At the PBE level, PrCo₁₂B₆ (praseodymium cobalt boride) (space group R3̄m) shows a length of lattice vector a of 9.430 angstrom and a c lattice constant of 7.438 angstrom. Experimentally, it has a = 9.485 Å (SrNi12B6 type, 298 K).

According to r2SCAN, alpha-Ga2O3 (space group R-3c) (-2.4% biaxial strain in the (0001) plane) has a length of lattice vector a of 4.866 angstrom, a c lattice constant of 13.68 angstrom, a crystallographic density Dx of 6.655 g/cm³, an average distance from each atom to its closest neighbor of 1.903 angstrom, a smallest first-neighbour distance of gallium of 1.903 angstrom and a distance from Ga to its farthest first-shell neighbor of 2.052 angstrom. In experiments on unstrained Ga2O3 (α (corundum), R-3c), a = 4.982, c = 13.433 Å. In experiments on unstrained Ga2O3 (α, R-3c), the density is 6.46 g/cm³.

At the PBE level, Ni₂Ga₃Ge (nickel gallium germanide) (space group Fd3̄m) shows a length of lattice vector a of 11.24 angstrom.

At the PBEsol level, Pb₃SSe₂ (space group I4/mmm) shows a length of lattice vector a of 4.271 angstrom, a c lattice constant of 18.10 angstrom, a crystallographic density Dx of 8.162 g/cm³ and an average distance from each atom to its closest neighbor of 2.985 angstrom.

According to PBEsol, BCT-zinc oxide has a length of lattice vector a of 5.528 angstrom, a c lattice constant of 3.249 angstrom, a crystallographic density Dx of 5.445 g/cm³, an average distance from each atom to its closest neighbor of 1.942 angstrom, a smallest first-neighbour distance of zinc of 1.942 angstrom and a distance from Zn to its farthest first-shell neighbor of 2.012 angstrom. Experimentally, ZnO (zincite, P63mc) has a density of 5.606 g/cm³.

According to r2SCAN, K₂Sr₈Si₃S₅ (space group Fmm2) has a length of lattice vector a of 12.21 angstrom, a b-axis length of 16.02 angstrom, a c lattice constant of 11.10 angstrom, a crystallographic density Dx of 3.132 g/cm³, an average distance from each atom to its closest neighbor of 2.863 angstrom and a smallest first-neighbour distance of strontium of 2.762 angstrom.

At the PBEsol level, CuSn intermetallic (space group P6/mmm) (+1.2% biaxial strain in the (0001) plane) shows a length of lattice vector a of 5.412 angstrom, a c lattice constant of 4.470 angstrom, a crystallographic density Dx of 8.007 g/cm³, an average distance from each atom to its closest neighbor of 2.713 angstrom, a smallest first-neighbour distance of tin of 2.706 angstrom and a distance from Sn to its farthest first-shell neighbor of 3.125 angstrom.

At the r2SCAN level, InGaSeTe (space group Ima2) (-2.4% biaxial strain in the (001) plane) shows a length of lattice vector a of 6.778 angstrom, a b-axis length of 7.800 angstrom, a c lattice constant of 8.641 angstrom, a crystallographic density Dx of 5.686 g/cm³, an average distance from each atom to its closest neighbor of 2.800 angstrom and a smallest first-neighbour distance of tellurium of 2.819 angstrom.

At the PBE+U level, CdCo₂O₃ (cadmium cobalt oxide) (space group P2₁/m) shows a length of lattice vector a of 3.489 angstrom, a b-axis length of 10.32 angstrom, a c lattice constant of 5.087 angstrom and a β (conventional cell) of 90.10 degrees.

According to PBEsol, orthorhombic potassium niobate (-1% biaxial strain in the (100) plane) has a length of lattice vector a of 3.982 angstrom, a b-axis length of 5.625 angstrom, a c lattice constant of 5.641 angstrom, a crystallographic density Dx of 4.731 g/cm³, an average distance from each atom to its closest neighbor of 2.086 angstrom and a smallest first-neighbour distance of niobium of 1.897 angstrom. Experimentally, KNbO3 (perovskite, Amm2) has a = 4.007 Å (on the paper's own axes). Experimentally, unstrained KNbO3 (distorted perovskite, Amm2) has a density of 4.62 g/cm³.

According to PBEsol, MoSb₂ (molybdenum antimonide) (space group Pnnm) (+1.6% biaxial strain in the (001) plane) has a length of lattice vector a of 6.392 angstrom, a b-axis length of 6.977 angstrom, a c lattice constant of 3.016 angstrom, a crystallographic density Dx of 8.381 g/cm³, an average distance from each atom to its closest neighbor of 2.742 angstrom and a smallest first-neighbour distance of antimony of 2.742 angstrom.

According to PBEsol, C15 CaAl2 (space group Fd-3m) (at 1 GPa) has a length of lattice vector a of 7.901 angstrom, a crystallographic density Dx of 2.533 g/cm³, an average distance from each atom to its closest neighbor of 2.954 angstrom, a smallest first-neighbour distance of calcium of 3.275 angstrom, a distance from Ca to its farthest first-shell neighbor of 3.421 angstrom and a volumetric change of -1.605 %. Measurements on CaAl2 (C15 (Cu2Mg type), Fd-3m) at ambient pressure find a = 8.04 Å (diffraction). Measurements on CaAl2 (Fd-3m) at ambient pressure find a density of 2.405 g/cm³ (X-ray density).

At the PBEsol level, C15 Laves phase BaPd2 (space group Fd-3m) shows a length of lattice vector a of 7.947 angstrom, a crystallographic density Dx of 9.269 g/cm³ and an average distance from each atom to its closest neighbor of 2.971 angstrom. Experimentally, it has a = 7.953 Å (C15 Cu2Mg type).

According to rev-vdW-DF2, MoO3 (space group Cmcm) (+3% biaxial strain in the (010) plane) has a length of lattice vector a of 3.881 angstrom, a b-axis length of 13.92 angstrom, a c lattice constant of 3.860 angstrom, a crystallographic density Dx of 4.587 g/cm³, an average distance from each atom to its closest neighbor of 1.824 angstrom and a smallest first-neighbour distance of molybdenum of 1.678 angstrom. Experimentally, unstrained MoO3 (orthorhombic, Pnma) has a density of 4.692 g/cm³.

According to PBE, ScFeCo₂ intermetallic (space group R3̄m) has a length of lattice vector a of 5.520 angstrom and a c lattice constant of 18.40 angstrom.

According to PBE, Sn₂Si₅C₂Ge₅ (space group R3m) (+1% uniaxial strain along [0001]) has a length of lattice vector a of 3.840 angstrom, a c lattice constant of 67.54 angstrom, a crystallographic density Dx of 4.419 g/cm³, an average distance from each atom to its closest neighbor of 2.283 angstrom, a smallest first-neighbour distance of silicon of 1.918 angstrom and a distance from Si to its farthest first-shell neighbor of 2.436 angstrom.

According to PBE+U, BiMnAl₂O₆ (bismuth manganese aluminum oxide) (space group R3) has a length of lattice vector a of 5.236 angstrom and a c lattice constant of 13.49 angstrom.

According to PBE, Fe₂CoNi intermetallic (space group Cm) (at 2.5 GPa) has a length of lattice vector a of 8.355 angstrom, a b-axis length of 2.493 angstrom, a c lattice constant of 4.360 angstrom, a crystallographic density Dx of 8.502 g/cm³, an average distance from each atom to its closest neighbor of 2.472 angstrom and a smallest first-neighbour distance of nickel of 2.485 angstrom.

At the PBEsol level, Ge₃Si (space group P3m1) shows a length of lattice vector a of 3.960 angstrom, a c lattice constant of 19.59 angstrom, a crystallographic density Dx of 4.606 g/cm³, an average distance from each atom to its closest neighbor of 2.425 angstrom, a smallest first-neighbour distance of germanium of 2.418 angstrom and a distance from Ge to its farthest first-shell neighbor of 2.472 angstrom.

At the PBE level, Pb₂NCl (space group R3̄m) (at 2 GPa) shows a length of lattice vector a of 3.753 angstrom, a c lattice constant of 22.02 angstrom, a crystallographic density Dx of 8.607 g/cm³, an average distance from each atom to its closest neighbor of 2.717 angstrom, a smallest first-neighbour distance of lead of 2.574 angstrom and a distance from Pb to its farthest first-shell neighbor of 2.574 angstrom.

At the PBE+D3(BJ) level, W2MoReTe8 (space group Pm) (-0.8% biaxial strain in the (001) plane) shows a length of lattice vector a of 6.231 angstrom, a b-axis length of 3.423 angstrom, a c lattice constant of 13.81 angstrom, a crystallographic density Dx of 9.443 g/cm³, an average distance from each atom to its closest neighbor of 2.719 angstrom and a smallest first-neighbour distance of tungsten of 2.678 angstrom.

At the PBEsol level, yttrium niobate (space group P4̄m2) (at 12 GPa) shows a length of lattice vector a of 3.503 angstrom, a c lattice constant of 5.200 angstrom, a crystallographic density Dx of 6.398 g/cm³ and an average distance from each atom to its closest neighbor of 2.081 angstrom. Experiment gives YNbO4 (β-fergusonite, C2/c) at ambient pressure a density of 5.57 g/cm³ (calculated from cell).

At the PBE level, TiWO5 (space group Cc) (+1.6% biaxial strain in the (100) plane) shows a length of lattice vector a of 12.51 angstrom, a b-axis length of 4.970 angstrom, a c lattice constant of 5.607 angstrom, a crystallographic density Dx of 6.121 g/cm³, an average distance from each atom to its closest neighbor of 1.817 angstrom and a smallest first-neighbour distance of tungsten of 1.775 angstrom.

At the PBEsol level, TbAl₄ intermetallic (space group Imma) (-1% biaxial strain in the (001) plane) shows a length of lattice vector a of 4.350 angstrom, a b-axis length of 6.098 angstrom, a c lattice constant of 13.69 angstrom, a crystallographic density Dx of 4.882 g/cm³, an average distance from each atom to its closest neighbor of 2.747 angstrom and a smallest first-neighbour distance of aluminum of 2.597 angstrom. When unstrained TbAl4 (phase not stated) is measured, the density is 4.661 g/cm³ (X-ray density).

According to rev-vdW-DF2, HfGeTe₄ (space group Cmc2₁) has a length of lattice vector a of 3.996 angstrom, a b-axis length of 15.99 angstrom, a c lattice constant of 11.02 angstrom, a crystallographic density Dx of 7.185 g/cm³ and an average distance from each atom to its closest neighbor of 2.758 angstrom. Experiment gives it a = 3.979, b = 15.953, c = 10.973 Å (290 K, diffraction, on the paper's own axes) and a density of 7.35 g/cm³ (orthorhombic, 113 K, X-ray density).

According to r2SCAN, LaLuY₂O₆ (lanthanum lutetium yttrium oxide) (space group Pm) has a length of lattice vector a of 5.870 angstrom, a b-axis length of 3.672 angstrom, a c lattice constant of 6.528 angstrom, a crystallographic density Dx of 6.936 g/cm³, an average distance from each atom to its closest neighbor of 2.262 angstrom and a β (conventional cell) of 90.97 degrees.

At the PBEsol level, AgAuSn (space group I4/mmm) (+3% uniaxial strain along [110]) shows a length of lattice vector a of 4.160 angstrom, a c lattice constant of 13.83 angstrom, a crystallographic density Dx of 11.76 g/cm³, an average distance from each atom to its closest neighbor of 2.759 angstrom, a smallest first-neighbour distance of silver of 2.844 angstrom and a distance from Ag to its farthest first-shell neighbor of 3.070 angstrom.

According to PBE, ZnAl₂P₂I₂ (space group C2) (-2% biaxial strain in the (001) plane) has a length of lattice vector a of 7.861 angstrom, a b-axis length of 11.36 angstrom, a c lattice constant of 5.813 angstrom, a crystallographic density Dx of 3.707 g/cm³, an average distance from each atom to its closest neighbor of 2.420 angstrom and a smallest first-neighbour distance of phosphorus of 2.289 angstrom.

At the PBE level, V₃PtB₃ (vanadium platinum boride) (space group Cmcm) shows a length of lattice vector a of 3.162 angstrom, a b-axis length of 8.264 angstrom and a c lattice constant of 11.01 angstrom.

At the rev-vdW-DF2 level, AlB2N3 (space group Amm2) (at 2 GPa) shows a length of lattice vector a of 6.052 angstrom, a b-axis length of 2.669 angstrom, a c lattice constant of 14.37 angstrom, a crystallographic density Dx of 2.594 g/cm³, an average distance from each atom to its closest neighbor of 1.493 angstrom and a smallest first-neighbour distance of aluminum of 1.724 angstrom.

At the PBE level, Ag2Cu3NiSn2 (space group Pm) (+3% biaxial strain in the (100) plane) shows a length of lattice vector a of 4.656 angstrom, a b-axis length of 4.600 angstrom, a c lattice constant of 6.059 angstrom, a crystallographic density Dx of 8.991 g/cm³, an average distance from each atom to its closest neighbor of 2.670 angstrom and a smallest first-neighbour distance of tin of 2.639 angstrom.

At the PBEsol level, Sc₃Al₂N₅ (scandium aluminum nitride) (space group C2/m) (-3% biaxial strain in the (100) plane) shows a length of lattice vector a of 10.16 angstrom, a b-axis length of 2.973 angstrom, a c lattice constant of 7.258 angstrom, a crystallographic density Dx of 4.441 g/cm³, an average distance from each atom to its closest neighbor of 2.085 angstrom and a smallest first-neighbour distance of aluminum of 2.031 angstrom.